| Formula | Space group | Case | Method | Remark | Highest Γ-point phonon frequency [cm⁻¹] | measured |
|---|---|---|---|---|---|---|
| rutile TiO2 | P42/mnm | +2.25% biaxial strain in the (001) plane | Buckingham (force field) | without LO-TO splitting | 807 | unstrained TiO2 (rutile, P42/mnm): highest zone-centre phonon = 826 cm⁻¹ (single crystal, B2g mode) |
| cubic Ag2O | Pn-3m | +1.2% shear strain between [001] and [110] | r²SCAN | without LO-TO splitting | 551 | unstrained Ag2O (Pn-3m): highest zone-centre phonon = 540 cm⁻¹ (powder, 300 K, far-infrared absorption) |
| MgSiP<sub>2</sub> | P3m1 | keeping the MgSiAs<sub>2</sub> lattice | AM05 | without LO-TO splitting | 496 | - |
| ordered Ge<sub>0.375</sub>Si<sub>0.625</sub> | Pmm2 | biaxial ε<sub>∥</sub> = +1.5%, (001) plane | SevenNet-0 (machine-learned potential) | without LO-TO splitting | 376 | - |
| ordered In<sub>0.5</sub>Ga<sub>0.5</sub>N | P3m1 | - | PET-MAD-S 1.6 (machine-learned potential) | without LO-TO splitting | 659 | - |
| TiSi2O6 | C2 | +0.75% biaxial strain in the (001) plane | GGA-PBE | without LO-TO splitting | 1089 | - |
| ordered AlAs<sub>0.5</sub>Sb<sub>0.5</sub> | Pmn2<sub>1</sub> | - | PET-OMat-S (machine-learned potential) | without LO-TO splitting | 355 | - |
| fluorite MgF<sub>2</sub> | Fm-3m | ε_[110] = -2%, uniaxial | rSCAN | without LO-TO splitting | 420 | unstrained MgF2 (P42/mnm): highest zone-centre phonon = 515 cm⁻¹ (polarized Raman scattering at room temperature) |
| CrMnS4 | Cmmm | - | PET-OMat-S (machine-learned potential) | not the ground state; without LO-TO splitting | 341 | - |
| BiSb | R3m | - | LDA | without LO-TO splitting | 122 | - |
| CsLiCrO<sub>4</sub> | F-43m | biaxial ε<sub>∥</sub> = +3%, (111) plane | PET-MAD-S 1.6 (machine-learned potential) | without LO-TO splitting | 925 | - |
| CaZnW<sub>2</sub>O<sub>8</sub> | P2 | - | PET-OMAD-S (machine-learned potential) | without LO-TO splitting | 884 | - |
| Ba<sub>2</sub>LaTaO<sub>6</sub> | R-3 | - | LDA | without LO-TO splitting | 793 | - |
| CaZn3O4 | R3m | - | GGA-PBEsol | without LO-TO splitting | 598 | - |
| FeSi-type OsSi | - | biaxial ε<sub>∥</sub> = +1%, (111) plane | MACE-MPA-0 (machine-learned potential) | without LO-TO splitting | 473 | - |
| CaBe<sub>2</sub>As<sub>2</sub> | P-3m1 | - | GGA-PBE | without LO-TO splitting | 458 | - |